Simulation summary

| crystal | symmetry | system | method | remark | result | experiment |
|---|---|---|---|---|---|---|
| trigonal C<sub>4</sub>NbTa<sub>2</sub>W | P3m1 | Bi on the Ta site (site 2 of 2), 1 in every 8 substituted | GGA-PBEsol | - | substitution energy 7.80 eV | - |
| rhombohedral MgSe<sub>2</sub>Zn(11-20) surface | R3m | 6.1 Å slab | PBE+D3(BJ) | - | electron affinity (EA) 3.48 eV | - |
| Zn2HfO4 | Fd-3m | - | GGA-PBEsol | - | bulk modulus B 173 GPa | - |
| Pb3Cd3Se2STe3 | Cm | - | SevenNet-0 (machine-learned potential) | - | Hill shear modulus 14.77 GPa; VRH Young's modulus 39.97 GPa; highest phonon frequency at q = 0 for the cell used in the calculation 159.2 cm^-1; energy of mixing ΔE<sub>mix</sub> (reference states: PbCdSeTe and PbCdSTe, both in space group R3m) 0.487 meV atom⁻¹; Voigt-Reuss-Hill Poisson ratio ν<sub>VRH</sub> 0.353; polycrystalline longitudinal elastic wave velocity v<sub>l</sub> 2.960 km/s | - |
| alpha-lithium gallate(11-20) surface | - | 4.4 Å slab | GGA-PBEsol | - | surface energy γ 1.72 J m⁻² | - |
| GaAlO3 | R3c | Sn substituting for Al, 1 in 8 | DFT-LDA | - | theoretical largest gap near E<sub>F</sub> 3.154 eV; theoretical HOMO-LUMO energy gap ΔE<sub>HL</sub> 0.000 eV | GaAlO3 (alloy, R-3c): band gap = 6.45 eV (film, XPS energy-loss onset) |
| rhombohedral SSeTa | R3m | nanosheet, 4 monolayers | PBE+D3(BJ) | - | average DOS within approximately ±0.2 eV of the Fermi level 0.757 states/eV per atom | - |
| MoReS<sub>7</sub>SeW<sub>2</sub> | - | nanosheet | GGA-PBEsol | doubtful: the cells may be in different spin or electronic states, so their differences needn't come from the stated change | ΔE<sub>mix</sub> vs. isostructural 2D W<sub>2</sub>MoReS<sub>8</sub> and 2D W<sub>2</sub>MoReSe<sub>8</sub> -4.805 meV atom⁻¹ | - |
| trigonal HgS<sub>2</sub>Zn | P3m1 | Ga on the Zn site, 1 in every 9 substituted | BLYP+D3 | doubtful: it includes the strain energy of another functional's geometry | substitution energy 0.59 eV | - |
| fcc Ir | Fm-3m | (110) surface, 4.1 Å film | optB88-vdW | doubtful | average DOS within approximately ±0.2 eV of the Fermi level 1.820 states/eV per atom | - |
| trigonal HfSSe | P3m1 | P on the Se site, 1 in every 9 substituted | DFT-LDA | doubtful | total spin moment m<sub>s</sub> of the cell 0.002 μB; maximum local spin moment 0.000 μB | - |
| monoclinic Ag<sub>3</sub>O<sub>4</sub> (silver(II,III) oxide) | P2<sub>1</sub>/c | - | GGA-PBEsol | - | lattice parameter a 3.611 Å; lattice parameter b 9.169 Å; cell length c 5.621 Å; cell angle beta (conventional cell) 104.6 ° | a = 3.579, b = 9.208, c = 5.677 Å (X-ray diffraction, on the paper's own axes) |
| monoclinic AgAl<sub>5</sub>(001) surface | P2/m | 6.9 Å slab | DFT-LDA | - | vacuum work function 4.22 eV | - |
| orthorhombic CdMg<sub>4</sub>O<sub>5</sub>(010) surface | Immm | 4.4 Å slab | GGA-PBE | - | surface energy γ 0.70 J m⁻² | - |
| Si2GeSn | P3m1 | Bi substituting for Sn (site 2 of 2), 1 in 8 | optB88-vdW | - | substitution energy 0.94 eV | - |
| body-centered cubic molybdenum | - | substitutional Ta, doped with 12.5% tantalum | r²SCAN | doubtful: differences from other cells or methods may come from unequal k-meshes, smearings or other settings | average DOS within approximately ±0.4 eV of the Fermi level 0.507 states/eV per atom | - |
| monoclinic Ni<sub>6</sub>Pt(100) surface | C2/m | 10.0 Å slab | GGA-PBEsol | - | average DOS within approximately ±0.2 eV of the Fermi level 1.682 states/eV per atom; spin polarization near the Fermi level -74.12 %; maximum local spin moment 0.744 μB | - |
| monoclinic SeTe<sub>5</sub>(100) surface | C2 | 11.8 Å slab | HSE | - | theoretical min. direct gap 1.179 eV | - |
| chalcopyrite silver gallium sulfide | - | - | GGA-PBEsol | - | lattice parameter a 5.650 Å; cell length c 10.49 Å; ρ 4.795 g/cm^3; mean nearest-neighbour distance 2.340 Å; closest atom–atom distance 2.287 Å | a = 5.755 Å, density = 4.72 g/cm³ (chalcopyrite, X-ray) |
| orthorhombic Cu<sub>2</sub>O<sub>3</sub>Sr(100) surface | Pmmn | 4.0 Å slab | MACE-MPA-0 (machine-learned potential) | - | surface energy γ 0.84 J m⁻² | - |
| monoclinic Rh<sub>2</sub>Ru<sub>5</sub>(100) surface | C2/m | 8.8 Å slab | r²SCAN | - | average DOS within approximately ±0.2 eV of the Fermi level 1.214 states/eV per atom | - |
| corundum-type In2O3 | R-3c | (0001) surface, 12.1 Å film | revPBE+D3(BJ) | doubtful: it includes the strain energy of another functional's geometry | surface energy γ 1.54 J m⁻² | - |
| trigonal BiGeSb<sub>3</sub>Te<sub>7</sub> | P3m1 | neutral native Bi interstitial, 36 atoms per supercell, pure elements as reference | PET-OMat-S (machine-learned potential) | doubtful: it includes the strain energy of another functional's geometry | energy of formation 1.83 eV | - |
| trigonal CGePbSi | P3m1 | - | r²SCAN | - | average DOS within approximately ±0.4 eV of the Fermi level 0.108 states/eV per atom | - |
| orthorhombic AsNbPTa(010) surface | Imm2 | 5.1 Å slab | GGA-PBE | - | surface energy γ 2.52 J m⁻² | - |
| monoclinic Al<sub>3</sub>AsB<sub>2</sub>GaP<sub>5</sub> | Cm | - | PET-OMat-S (machine-learned potential) | - | polycrystalline longitudinal elastic wave velocity v<sub>l</sub> 7.443 km/s; aggregate shear-wave velocity V<sub>S</sub> 4.339 km/s; Debye temperature from elastic constants 547.7 K | - |
| orthorhombic AlSiY(110) surface | Cmcm | 14.8 Å slab | GGA-PBEsol | - | surface energy γ 1.59 J m⁻² | - |
| CdCl2 | R-3m | sheet, 1 layer | DFT-LDA | - | electron affinity (EA) 4.44 eV | - |
| trigonal CGa<sub>2</sub>S | P3m1 | Cd on the Ga site (3-fold site), +2% biaxial strain in the (0001) plane (indexed on the ordered cell), 5.56% Cd doping | PBE+D3 | - | theoretical largest gap near E<sub>F</sub> 0.703 eV; theoretical HOMO-LUMO energy gap ΔE<sub>HL</sub> 0.000 eV | - |
| monoclinic CdMg<sub>2</sub>O<sub>6</sub>Zn<sub>3</sub> | Cm | - | HSE06@PBE | - | theoretical VBM–CBM gap 2.67 eV | - |
| monoclinic N<sub>8</sub>O<sub>6</sub>ScSi<sub>6</sub>Y<sub>3</sub> | Cm | - | r²SCAN | doubtful: it includes the strain energy of another functional's geometry | formation energy from the elements -2.34 eV/atom | - |
| orthorhombic N<sub>3</sub>Ti<sub>2</sub>Zr(001) surface | Immm | 9.3 Å slab | rev-vdW-DF2 | - | vacuum work function 3.65 eV | - |